According to PET-MAD-S 1.6+D3(BJ) (machine-learned potential), ZrHfCl8 in P-1 ((100) in-plane biaxial strain of -1.2%) has an energy relative to the unstrained structure of 0.514 meV/atom and a mean in-plane stress σ∥ (positive = tensile) of -0.258 GPa.
According to PBEsol, SiSe2 in P3_121 ((0001) in-plane biaxial strain of -1%) has a calculated band gap of 1.33 eV. In experiments on unstrained SiSe2 (phase not stated), the band gap is 2.4 eV.
According to HSE06@PBE, wurtzite BP has a calculated band gap of 1.59 eV. When BP (adamantine, F-43m) is measured, the band gap is 2.0 eV (300 K).
According to PBEsol, Ge2ZrTiO6 in I4mm (under 15 GPa) has a unit-cell edge length a of 5.313 Å, a unit-cell edge length c of 8.202 Å, a mass density of 5.456 g/cc, an avg. NN distance rNN of 1.924 Å and a (V − V0)/V0 of -12.31 %.
According to PBE, In3AgAu in C2 has a volume per atom of 24.3 Å3/atom.
At the PBEsol level, Ti2N2O in Cc shows a mh* (harmonic average over directions) of 1.158 m0.
At the LDA level, Ruddlesden-Popper SnBa2O4 ((110) in-plane biaxial strain of +3%) shows a calculated band gap of 2.40 eV.
According to PBE, Sn2Fe3Mn3 in P-6m2 ((0001) in-plane biaxial strain of +3%) has a unit-cell edge length a of 5.642 Å.
According to PBEsol, K3NaCrCl6 in R-3m (at 8 GPa) has a magnetic moment per atom of 0.36 μB per atom.
According to r²SCAN+D3(BJ), Ga2TeSe in P3m1 (under 6 GPa) has a unit-cell edge length a of 3.797 Å, a unit-cell edge length c of 30.63 Å, a mass density of 6.009 g/cc, an avg. NN distance rNN of 2.438 Å, a d_min(Se–first shell) of 2.447 Å and a largest Se–ligand distance in the first coordination shell of 2.451 Å.
According to PBE+D3(BJ), 1T-HfS2 in P-3m1 ((0001) in-plane biaxial strain of -2%) has a calculated band gap of 0.72 eV. In experiments on HfS2 (P-3m1), the band gap is 1.96 eV (n-type).
According to PET-OMat-S (machine-learned potential), CoPt4Ni3Si8 in Pm has a volume per atom of 13.7 Å3/atom.
At the r2SCAN level, SnCd2O4 in Fd-3m shows an isotropic Poisson ratio (VRH) of 0.373, a vL (polycrystal) of 5.376 km s⁻¹, a speed of sound (shear waves, polycrystal) of 2.417 km s⁻¹ and a Debye characteristic temperature from elastic data of 337.7 K.
According to PET-OMat-S+D3(BJ) (machine-learned potential), BiCuSCl2 in Cmcm (+2% uniaxial deformation along [100]) has a volume per atom of 21.3 Å3/atom. Experimentally, unstrained BiCuSCl2 (Cmcm) has a volume of 21.81 Å³/atom (diffraction).
According to vdW-DF-C09, fluorite-type NiSi2 ((111) biaxial strain, ε∥ = +3%, ε⊥ = 0) has a density of states at the Fermi level of 0.317 states/eV per atom, an average vF of 6.950 10⁵ m/s, an energy relative to the unstrained structure of 23.44 meV/atom and a mean in-plane stress σ∥ (positive = tensile) of 8.740 GPa.
According to PBEsol, Sn6Cu2Ag3Co in P-3m1 (+3% [11-20] uniaxial strain, lateral dimensions fixed) has an avg. NN distance rNN of 2.652 Å, a d_min(Cu–first shell) of 2.436 Å and a largest Cu–ligand distance in the first coordination shell of 2.785 Å.
According to SevenNet-l3i5+D3(BJ) (machine-learned potential), Hf2SrBaO6 in Pmm2 ((100) in-plane biaxial strain of +1%) (remark: doubtful) has an energy relative to the unstrained structure of 3.277 meV/atom and a mean in-plane stress σ∥ (positive = tensile) of 3.598 GPa.
At the optB86b-vdW level, W4S3Se5 in P3m1 ((0001) in-plane biaxial strain of +2%) shows a calculated minimum vertical band gap of 0.828 eV.
According to LDA, In5BP6 in Cm has an electron band mass of 0.07 m0.
According to PBE, HfZrPb2O6 in P4mm ((001) in-plane biaxial strain of +0.5%) has an electron band mass of 0.33 m0.
According to HSE06@PBE, Nb2LiNaO6 in R3 has a calculated minimum vertical band gap of 6.001 eV.
According to PBEsol, Bi4AsO4I in C2/m (+1.5% uniaxial strain along [100]) has a unit-cell edge length a of 13.07 Å, a lattice constant b of 3.889 Å, a unit-cell edge length c of 8.085 Å, a mass density of 9.270 g/cc, an avg. NN distance rNN of 2.457 Å and a d_min(O–first shell) of 2.236 Å.
At the PBE level, GaSc2Y3N6 in P3m1 ((11-20) in-plane biaxial strain of +1.6%) shows a mh* (harmonic average over directions) of 0.662 m0.
According to HSE06@PBE, ZrGe2SiO8 in Cmmm ((001) in-plane biaxial strain of +0.8%) has a calculated minimum vertical band gap of 4.000 eV.
According to PBEsol, CrB-type CaSi has a volume per atom of 23.1 Å3/atom. When it is measured, the volume is 24.22 Å³/atom (diffraction).
According to SCAN, a sheet of Ge3SnO4 (remark: doubtful) has an IP of 5.63 eV.
At the HSE06@PBE level, Al2Ga4P3As3 in Cm (+2% uniaxial deformation along [010]) shows a calculated minimum vertical band gap of 1.527 eV.
At the HSE06@PBE level, Ga2AlPAs2 in I-4m2 shows a calculated minimum vertical band gap of 1.841 eV.
According to PET-MAD-S 1.6 (machine-learned potential), AlGaN2 in R3m ((11-20) in-plane biaxial strain of +3%) (remark: without LO-TO splitting) has a highest Γ-point phonon frequency of 674 cm-1.
According to SevenNet-l3i5 (machine-learned potential), HfCaO2S in P4/mmm (under 6 GPa) has a volume per atom of 16.3 Å3/atom.
At the PBEsol level, CoMnTe2 in Pmma ((001) in-plane biaxial strain of -2%) shows a mean density of states in a window of roughly ±0.2 eV centred on EF of 0.819 states/eV per atom, a spin polarization near EF of -1.87 %, a largest local magnetic moment (spin contribution) of 2.372 μB and a mean in-plane stress σ∥ (positive = tensile) of -3.317 GPa.
At the PW91 level, Ag2BaO2 in I4_1/amd (remark: doubtful: the differences between the cells may be largely numerical noise or rounding) shows a mh* (harmonic average over directions) of 0.687 m0.